orthorhombic Al4CO4 [Cmc21, No. 36], under uniaxial strain of +2% in the [010] direction, other dimensions fixed by r²SCAN (remark: without LO-TO splitting) -> highest-frequency Γ mode without LO–TO splitting 901 1/cm
orthorhombic TiIrGeSi [Cmmm, No. 65] by PBEsol -> lowest ω_opt(Γ) (< 0 if imaginary) 46.08 1/cm
monoclinic Ca2MgS3 [Cc, No. 9] by vdW-DF-cx -> V/N 28.1 A^3/atom
monoclinic InGaBAlP4 [Pm, No. 6], -1.2% [001] uniaxial strain by HSE06 -> longest P–neighbour distance in the first coordination sphere 2.505 Å, average transverse strain 0.318 %
tetragonal Mn3FeAl4 [P4/mmm, No. 123] by r²SCAN (remark: doubtful: it relaxed to a cell whose proportions differ from the given one's by over 8%) -> N(E) within ~0.2 eV of EF 0.554 states/eV per atom, spin polarisation in the vicinity of the Fermi level -48.69 %, shear modulus (VRH average) 62.92 GPa, E_Hill 157.5 GPa, c11 242.3 GPa, c12 84.41 GPa
orthorhombic Ti2S3Te [Pmn21, No. 31] by r²SCAN+rVV10 -> V/N 22.2 A^3/atom
cubic Ni3PtN [Pm-3m, No. 221] by rev-vdW-DF2 -> calculated bandgap 0.00 eV
triclinic BeAl2Te3Se [P1, No. 1], under uniaxial strain of +3% in the [100] direction, other dimensions fixed by r²SCAN -> E_strained − E_unstrained 4.764 meV atom⁻¹, longitudinal stress in uniaxial tension (+) or compression (−) 1.820 GPa
orthorhombic V5Pt [Cmmm, No. 65], in the V5Ni lattice by PBEsol -> lowest ω_opt(Γ) (< 0 if imaginary) 151.4 1/cm
hexagonal VTe2 [P-6m2, No. 187] by HSE06 -> calculated bandgap 0.53 eV
trigonal GaAl5N5P [P3m1, No. 156] by r²SCAN -> E_form -1.22 eV per atom
rock-salt SnSb by HSE06 -> N(E) within ~0.4 eV of EF 0.332 states/eV per atom
tetragonal Rb2MnF5Br [I4mm, No. 107] by GW (G0W0 from HSE06) -> calculated bandgap 5.39 eV
trigonal TiSnS2Te2 [P3m1, No. 156] by HSE06+D3(BJ) -> calculated bandgap 0.00 eV
cubic MgScRuCu [F-43m, No. 216] by MACE-MPA-0 (machine-learned potential) -> V/N 16.0 A^3/atom
tetragonal GeSe2 [P41212, No. 92] by PBEsol0 -> calculated min. direct gap 3.076 eV [experimental value: GeSe2 (P21/c): band gap 2.74 eV (at an unstated temperature)]
orthorhombic NH4At [Imm2, No. 44] by PET-MAD-S 1.6 (machine-learned potential) -> V/N 17.9 A^3/atom
In4S2Te3Se [P1], +1% biaxial strain in the (010) plane by HSE06 -> cell parameter a 7.336 Å, lattice parameter b 7.362 Å, lattice constant c 7.547 Å, ρ_calc 4.863 g/cc, average distance from each atom to its closest neighbor 2.556 Å, distance from tellurium to the closest atom in its first coordination shell 2.808 Å
NbFeCoSi [F-43m] by HSE06 -> lowest ω_opt(Γ) (< 0 if imaginary) 217.7 1/cm
α-Li2O by PBEsol -> lowest ω_opt(Γ) (< 0 if imaginary) 447.0 1/cm, direction-averaged lattice contribution to the thermal conductivity at room temperature 19.73 W m⁻¹ K⁻¹, average lattice thermal conductivity of the isotopically pure crystal at room temperature 20.34 W m⁻¹ K⁻¹
rhombohedral TeSeO6 [R-3, No. 148], under uniaxial strain of +2.4% in the [0001] direction, other dimensions fixed by GW (G0W0 from HSE06) -> calculated bandgap 2.92 eV
Ca4S3Se [P4/mmm] by PBEsol -> calculated min. direct gap 2.029 eV
Cs2KYNb2O8 [P3m1] by SevenNet-l3i5 (machine-learned potential) -> θD from elastic constants 277.5 K
stannite-type Cu2HgSiTe4 by PET-OMAD-S (machine-learned potential) -> E_form -0.07 eV per atom